We ran DFT-PBEsol on IrPdNi4Ge4Si2 (I4mm, no. 107) ((100) plane strained biaxially by +2.4%, remaining dimensions unchanged) and found that its density of states within about 0.4 eV of the Fermi energy is 0.504 states/eV per atom, its ΔE vs. the undeformed cell is 17.36 meV/atom and its average in-plane stress (tensile positive) is 7.927 GPa. We ran DFT (r2SCAN) on Pb4Ge3Sn (Cmm2) (+3% biaxial strain in the (100) plane) and found that its theoretical band gap is 0.00 eV. We ran DFT (r2SCAN) on In3As2Sb (P31m, no. 157) and found that its heat of formation is -0.32 eV per atom. When MgGaScSe2STe (P1, no. 1) is calculated with hybrid DFT (HSE06), the theoretical band gap is 2.12 eV. We ran DFT (r2SCAN) on Sr3N2 (C2/m, no. 12) (under uniaxial strain of +3% in the [100] direction) and found that its conduction-band effective mass is 0.26 m_0. We ran DFT-PBEsol on Hf5N4 (I4/m, no. 87) ((110) plane strained biaxially by -3.6%, remaining dimensions unchanged) and found that its theoretical band gap is 0.00 eV. We ran PBEsol+DMFT on Cr3GaC2 (P6_3/mmc, no. 194) (under uniaxial strain of -0.5% in the [11-20] direction) and found that its long-time d-shell moment in the paramagnet (maximum over sites) is 0.524 μB, its maximum short-time (τ = 0) d-shell moment is 1.976 μB and its QP mass enhancement is 1.463. When SiSb4Se7 (P-3m1) is calculated with hybrid DFT (HSE06), the theoretical direct gap Eg,dir is 0.306 eV. When Cu2ScAlSe4 (I-42m, no. 121) is calculated with DFT (r2SCAN), the hole effective mass (harmonic mean over directions) is 1.024 m_0. When NaSrHgBi (F-43m, no. 216) ((001) plane strained biaxially by -1.5%) is calculated with hybrid DFT (HSE06), the theoretical direct gap Eg,dir is 0.602 eV, the ΔE vs. the undeformed cell is 2.976 meV/atom and the average in-plane stress (tensile positive) is -0.954 GPa. When PtZn (Pmmn, no. 59) is calculated with DFT-PBEsol, the volume per atom is 14.3 Å^3/atom. In experiments on PtZn (P4/mmm), the volume is 14.40 Å³/atom (diffraction). We ran r²SCAN+D3(BJ)-ATM on C6H2Br2N2O (P2_12_12_1, no. 19) (at a pressure of 4 GPa) and found that its volume per atom is 11.8 Å^3/atom. When C6H2Br2N2O (P212121) at ambient pressure is measured, the volume is 13.87 Å³/atom (200 K, diffraction). When CH3Br (Cmc2_1, no. 36) is calculated with GLLB-SC, the theoretical band gap is 7.70 eV. When Zn2Hg2SSe3 (R3m, no. 160) is calculated with DFT-PBEsol, the volume per atom is 24.7 Å^3/atom. When ZrAu5Ag2 (I4/mmm) is calculated with DFT-PBEsol, the density of states within about 0.2 eV of the Fermi energy is 0.345 states/eV per atom. When ReSnTeS2Se (Cm, no. 8) ((010) plane strained biaxially by -1.5%) is calculated with DFT-PBEsol, the density of states within about 0.4 eV of the Fermi energy is 0.413 states/eV per atom, the ΔE vs. the undeformed cell is 2.895 meV/atom and the average in-plane stress (tensile positive) is -1.370 GPa.